Q: What does GGA-PBE give for Mg1 O8 W2 Zn1 (P2) (-2% biaxial strain in the (001) plane)?
A: The strain energy per atom is 7.223 meV atom⁻¹ and the mean biaxial stress (tension positive) is -5.009 GPa.

Q: What does r2SCAN meta-GGA give for Mo1 N1 W1 (P2/m) (+1.5% shear strain between [010] and [100])?
A: The mean nearest-neighbor separation is 2.147 Å, the d_min(W–first shell) is 2.139 Å and the longest W bond length in the first coordination shell is 2.154 Å.

Task: estimate the MS2 result for Fe5Co4Pd (P4/mmm).
Answer: near-Fermi-level density of states (DOS, window half-width ≈ 0.2 eV) 0.514 states/eV per atom, spin polarization ratio near the Fermi energy -48.30 % and maximum site-projected spin moment 3.033 μB

Task: estimate the GGA-PBE result for AlGaO3 (R3c).
Answer: effective mass of electrons 0.32 m_e

Experimentally, Cs2PbCl6 (Fm-3m) has a volume of 31.38 Å³/atom (diffraction).
Task: estimate the GGA-PBE result for vacancy-ordered double perovskite Cs2PbCl6 (Fm-3m).
Answer: cell volume per atom 35 Å3/atom

Task: estimate the GGA-PBE result for SnSi3O8 (Immm).
Answer: cell volume per atom 9 Å3/atom

Task: estimate the GGA-PBEsol result for C1 N1 Zr2 (R-3m).
Answer: cell parameter a 3.262 Å, c-axis lattice parameter 15.99 Å, density 7.047 g/cm3 and mean nearest-neighbor separation 2.304 Å

Experimentally, SiC (P63mc) has a band gap of 2.8 eV (8-layer polytype, optical).
Q: What does HSE06@PBE give for 8H-silicon carbide?
A: The theoretical energy band gap is 2.7 eV.

Task: estimate the GGA-PBE result for Al2 As1 Sb1 (P-4m2).
Answer: elastic stiffness c13 41.20 GPa, elastic stiffness c33 88.08 GPa, elastic stiffness c44 42.26 GPa, Poisson's ratio (Voigt–Reuss–Hill average) 0.254, empirical-model Hv 5.065 GPa and polycrystalline longitudinal elastic wave velocity vl 5.106 km s⁻¹

Q: What does GGA-PBEsol give for Cu5 Mg3 (C222) (-1% uniaxial strain along [001])?
A: The near-Fermi-level density of states (DOS, window half-width ≈ 0.2 eV) is 0.310 states/eV per atom, the strain energy per atom is 0.389 meV atom⁻¹ and the σ (uniaxial, tension positive) is -0.931 GPa.

In the lab, unstrained NaFeO2 (Pna21) shows a volume of 13.60 Å³/atom (diffraction).
Q: What does GGA-PBE give for sodium ferrite (NaFeO2) (C2/m) (-1% biaxial strain in the (100) plane)?
A: The cell volume per atom is 11 Å3/atom.

Q: What does GGA-PBEsol give for Fe5 Y1 (P6/mmm)?
A: The formation energy from the elements is 0.0 eV atom⁻¹.

Task: estimate the GGA-PBEsol result for B1 In1 N1 P1 (P3m1) (at 4 GPa).
Answer: cell volume per atom 13 Å3/atom

Task: estimate the GGA-PBE result for B2 CoAl (Pm-3m).
Answer: cell volume per atom 12 Å3/atom

When GaAs (cubic, F-43m) is measured, the band gap is 1.4 eV (298 K).
Q: What does B3LYP give for wurtzite GaAs (P63mc)?
A: The theoretical minimum direct band gap is 1.691 eV.

Task: estimate the HSE06 hybrid DFT result for As1 In4 P3 (Amm2).
Answer: theoretical energy band gap 0.9 eV